Calculated properties

## GaHf₂Si [Amm2, no. 38]
r2SCAN meta-GGA results
formation energy from the elements: -0.75 eV/atom

## Si₃Te₂S [P3̄m1, no. 164]
r2SCAN+rVV10 results
density: 4.77 g/cm^3
energy above the convex hull of competing phases: 474 meV per atom
cohesive energy (E_coh): 3.52 eV/atom
N(EF): 0.10 per eV per atom

## Cr23C6-type Co₂₃B₆
r2SCAN meta-GGA results
largest site-resolved magnetic moment: 2.23 Bohr magnetons
saturation magnetisation μ_0M_s: 1.444 T
modulus of the electron spin polarization P(EF): 54 %
energy by which FM order is favored over the best competing order: 23 meV per magnetic atom

## InNaSe₂ [R3̄m, no. 166]
r2SCAN meta-GGA results
average volume per atom: 24.1 Å³ per atom
observed: volume 23.79 Å³/atom (diffraction)

## Al₄FeGd [P2₁/m, no. 11]
r2SCAN meta-GGA results
modulus of rigidity (G): 58 GPa
modulus of elasticity in tension: 142 GPa

## Nb₃InO₉ [P2₁, no. 4]
r2SCAN meta-GGA results
density: 5.66 g/cm^3
energy above the convex hull of competing phases: 58 meV per atom
cohesive energy (E_coh): 6.29 eV/atom

## V₂TiO₄ [Fd3̄m, no. 227]
spin-polarised G₀W₀@HSE06 (with PBEsol+U's spin-orbit coupling added) results
exchange splitting of the conduction band minimum from G0W0 on top of HSE06 including spin-orbit coupling: 0.00 eV
HSE06+G0W0 band gap with spin-orbit coupling: 2.12 eV
onset of unoccupied d states measured from EC (G0W0+SOC, HSE06 starting point): 0.00 eV

## ThHo₂(130) slab [Immm, no. 71]
r2SCAN meta-GGA results
surface energy: 1.08 J m⁻²

## AlCo₄Mn₃(211) slab [I4/mmm, no. 139]
r2SCAN meta-GGA results
work function φ: 4.04 eV

## Fe6Ga [R-3m]
r2SCAN meta-GGA results
average volume per atom: 11.9 Å³ per atom

## GaNi₆Si [P4/mmm, no. 123]
r2SCAN meta-GGA results
formation energy from the elements: -0.36 eV/atom

## MnLaSi [P4/nmm, no. 129], non-spin-polarized
r2SCAN meta-GGA results
bulk modulus B: 68 GPa